* AgCd2GaTe4 in I-42m, #121: r2SCAN+rVV10 B_0 46 GPa
* AgNb3O8 in P21/c: DFT-r2SCAN B_0 121 GPa
* NdNiGa2 in Cmmm, #65: DFT-r2SCAN B_0 98 GPa
* AgSnF6 in P-1, #2: DFT-r2SCAN B_0 23 GPa
* Fe2GeO4 in Pnma: r2SCAN+U B_0 129 GPa [experimental value: Fe2GeO4 (Fd-3m): bulk modulus = 196 GPa]
* Tb4CuS3 in R-3m, #166: DFT-r2SCAN B_0 90 GPa
* CuAlSnSe4 in I-4: r2SCAN+rVV10 B_0 42 GPa
* Zr4CN in I41md, #109: DFT-r2SCAN B_0 171 GPa
* MnCr2O4 (manganese chromite) in Fd-3m, #227: r2SCAN+U B_0 187 GPa [experimental value: bulk modulus = 199.2 GPa (powder, synchrotron XRD in diamond-anvil cell to 9 GPa)]
* K4MgBr6 in R-3c, #167: DFT-r2SCAN B_0 16 GPa
* TbRh2Ge2 in I4/mmm, #139: DFT-r2SCAN B_0 146 GPa
* Al2S3 (aluminium sulfide) in R-3c, #167: r2SCAN+rVV10 B_0 108 GPa
* Ti4NiAg in P4/mmm, #123: r2SCAN+rVV10 B_0 136 GPa
* Mo3Rh4 in Immm, #71: DFT-r2SCAN B_0 287 GPa
* Nb4CrSi3 in I4/mcm, #140: DFT-r2SCAN B_0 187 GPa
* CaZrGeO5 in P-1, #2: DFT-r2SCAN B_0 111 GPa
* CdMnAl4Se8 in P-4, #81: DFT-r2SCAN B_0 39 GPa
* YPdSi in Pmmn, #59: DFT-r2SCAN B_0 118 GPa
* Ba5Bi2O2 in C2/m, #12: r2SCAN+rVV10 B_0 30 GPa
* Be2GeSiN4 in Pc: DFT-r2SCAN B_0 222 GPa
* CuMn2O5 in C2/c, #15: r2SCAN+U B_0 193 GPa
* MnNi12Sb3 in P4/mmm, #123: DFT-r2SCAN B_0 185 GPa
* Ba2Mg17 in R-3m: r2SCAN+rVV10 B_0 33 GPa
* BaTi2As2O in P4/mmm, #123: DFT-r2SCAN B_0 79 GPa
* LiGaS2 in I-42d: r2SCAN+rVV10 B_0 50 GPa
* K8Pb3SnCl16 in C2/m, #12: r2SCAN+rVV10 B_0 21 GPa
* ErV3O9 in C2/c, #15: r2SCAN+U B_0 30 GPa
* Ca4RuO6 in R-3c, #167: DFT-r2SCAN B_0 119 GPa
* SrZnGe2 in P21/m, #11: r2SCAN+rVV10 B_0 60 GPa
* Dy3Ni3Cu in Cmcm, #63: DFT-r2SCAN B_0 96 GPa
* Pt3Sn2Sb4 in Pbca, #61: DFT-r2SCAN B_0 111 GPa
* 1T-titanium ditelluride in P-3m1, #164: DFT-r2SCAN B_0 21 GPa [experimental value: bulk modulus = 28.6 GPa (1T, CdI2-type trigonal, powder, high-pressure synchrotron XRD)]